* tarapacaite (K2CrO4): r2SCAN+rVV10 lowest optical phonon frequency 37 cm⁻¹, maximum zone-center phonon frequency with LO-TO splitting 992 cm⁻¹, frequency ω for in-phase motion of potassium and its periodic copies 138 cm⁻¹
* monoclinic SrZnVN3 (space group No. 9): at 0 K, r2SCAN largest linear electro-optic coefficient at constant strain 6.74 pm/V, largest product of refractive index cubed and clamped Pockels coefficient 113.2 pm/V, largest clamped electro-optic figure of merit n³r/ε with ε along the field 7.19 pm/V
* orthorhombic Cs2LuF5 (space group No. 38): DFT-r2SCAN volume per atom 20.4 Å3/atom
* tetragonal Na2LiGa3Te6 (space group No. 122): r2SCAN+rVV10 volumetric mass density 4.42 g/cm^3, energy above the lowest-energy combination of other phases 33 meV atom⁻¹, cohesive energy (E_coh) 3.01 eV/atom
* La3Te4 (space group I-43d): a learned potential, at 300 K with vibrations, on a structure that the potential relaxed and DFT didn't MLIP atomic volume at 300 K with phonon contributions 31.83 Å3/atom [experimental value: volume 31.79 Å³/atom (diffraction)]
* B19 MoRh: DFT-PBEsol electron-phonon-coupling-weighted log-average phonon energy 20.5 meV, London magnetic penetration depth of the defect-free crystal 35 nm, clean-limit coherence length 344 nm, superconducting gap variation over the Fermi surface 88 %, product λ⟨ω²⟩ of EPC constant and mean square phonon frequency 237 meV²
* CsSnBr2Cl (space group Pmc21): G0W0 from r2SCAN (with r2SCAN's spin-orbit coupling added) calculated direct QP gap (G₀W₀+SOC) 1.98 eV, smallest vertical gap minus band gap by single-shot GW including spin-orbit effects 0.00 eV
* orthorhombic LuSCl (space group No. 60): r2SCAN+rVV10 energy above the lowest-energy combination of other phases 31 meV atom⁻¹
* tetragonal BaNiSn2Sb (space group No. 107): DFT-r2SCAN net magnetic moment μ 0.00 Bohr magnetons per atom
* tetragonal MnI2 (space group No. 122): r2SCAN+rVV10 volume per atom 38.2 Å3/atom
* rhombohedral Cs2TiGe3O9 (space group No. 155): r2SCAN+rVV10 formation energy from the elements -2.25 eV/atom
* trigonal ordered K0.5Na0.5TaS2 (space group No. 164), temperature: 300: Boltzmann equation in PET-MAD, on a structure that the potential relaxed and DFT didn't average κL at 300 K (MLIP, BTE) 12.72 W/(m·K), phonon thermal conductivity in the direction of highest conductivity at 300 K from Boltzmann transport calculations with an ML potential 17.56 W/(m·K), κL along the lowest-κ direction at 300 K (MLIP, BTE) 3.03 W/(m·K), κph anisotropy ratio (max/min, 300 K, MLFF + BTE) 5.80, isotropic average of κl at 300 K in the absence of isotopic disorder (MLFF-based Boltzmann transport calculation) 12.81 W/(m·K), mean frequency-normalised phonon linewidth at 300 K from MLIP-based Boltzmann transport 1.0 %